Crystal & Symmetry & Case & Functional & Remark & Volume [Å³/atom] & experiment \\
\hline
Y2Pt2Co & Immm & at 15 GPa & DFT (PBEsol) & - & 17.5 & - \\
Ga5P2AsSb2 & I-4m2 & -3% biaxial strain in the (001) plane & PET-MAD-S 1.6 (machine-learned potential) & - & 23.2 & - \\
Gd3SnS & Pm-3m, cubic & - & MACE-MPA-0 (machine-learned potential) & - & 28.6 & - \\
IrNiSi4 & R-3m & +1.6% uniaxial strain along [0001] & DFT (PBEsol) & - & 14.3 & - \\
Ga4Al4TeSe7 & P3m1, trigonal & (0001) plane strained biaxially by -1.5% & r²SCAN+D3(BJ) & - & 24.8 & - \\
RhCu7 & Fm-3m & -1% biaxial strain in the (001) plane & DFT-LDA & - & 11.2 & - \\
TlCuO2 & P6_3/mmc, hexagonal & (0001) plane strained biaxially by -1.5% & DFT (r2SCAN) & - & 15.0 & - \\
HfTiSe4 & C2/m & - & rev-vdW-DF2 & - & 23.2 & - \\
Ge3Si3C8 & R3m, rhombohedral & - & DFT (PBEsol) & - & 10.4 & - \\
AuAgCl6 & P312, trigonal & - & DFT (r2SCAN) & - & 23.6 & - \\
trinickel silicide & Fm-3m, cubic & - & r²SCAN+rVV10 & - & 10.4 & - \\
double perovskite strontium aluminum tantalate & - & (110) plane strained biaxially by +1% & DFT (PBEsol) & - & 11.9 & - \\
beta-Y2NCl3 & - & - & DFT (r2SCAN) & - & 22.9 & volume 21.86 Å³/atom (diffraction) \\
VW3Se8 & Pmm2, orthorhombic & - & rev-vdW-DF2 & - & 20.4 & - \\
Ga4GeSb2Te & Cm, monoclinic & - & DFT (PBEsol) & - & 27.7 & - \\
manganese monogermanide & P6/mmm, hexagonal & FM & HSE12s & doubtful & 19.6 & - \\
Ga3Al2SbN3As3 & P31m, trigonal & - & DFT (PBEsol) & - & 16.9 & - \\
Ba2SrBr6 & P-62m, hexagonal & - & r²SCAN+D3(BJ) & - & 32.2 & - \\
Sr4PdAg3 & R-3m, rhombohedral & - & r²SCAN+rVV10 & - & 27.8 & - \\
dinickel boride & I4/mcm, tetragonal & ε_[001] = +1%, uniaxial & mBEEF & - & 8.5 & unstrained Ni2B (I4/mcm): volume 8.82 Å³/atom (diffraction) \\
C14H12O8S4 & P-1, triclinic & P = 4.5 GPa & PET-OMAD-S+D3(BJ) (machine-learned potential) & - & 8.6 & C14H12O8S4 (P-1) at ambient pressure: volume 11.43 Å³/atom (100 K, diffraction) \\
BaMnFeP2O8 & R3, rhombohedral & - & DFT (r2SCAN) & not the ground state & 12.5 & - \\
PtCo3 & Pm-3m, cubic & - & EAM (force field) & - & 11.9 & - \\
Ca4Mg4Si3Ge & I4mm, tetragonal & (001) plane strained biaxially by +1.5% & hybrid DFT (HSE06) & - & 23.9 & - \\
Zr2CoNiBi2 & P-4m2, tetragonal & - & DFT (r2SCAN) & - & 20.0 & - \\
CrAlF6 & P4/mmm, tetragonal & P4/mmm ordered phase, 67% dissimilar pairs & SevenNet-0 (machine-learned potential) & - & 13.3 & - \\
NiTi & P31m, trigonal & ε_[0001] = +1%, uniaxial & PET-OMat-S (machine-learned potential) & - & 13.6 & unstrained NiTi (P21/m): volume 13.64 Å³/atom (diffraction) \\
Mg2AlSbN4 & Pmn21 & +0.75% uniaxial strain along [001] & hybrid DFT (HSE06) & - & 12.5 & - \\
CuAu-ordered InGaP2 & - & (001) plane strained biaxially by -2.4% & CHGNet 0.3.0 (machine-learned potential) & - & 22.8 & - \\
Ru3Al2Si & Cmmm, orthorhombic & - & DFT (r2SCAN) & - & 12.9 & - \\
RuAl2 & Fddd, orthorhombic & - & DFT (PBEsol) & - & 13.7 & - \\
TaAu3 & Fm-3m, cubic & - & EAM (force field) & - & 18.0 & - \\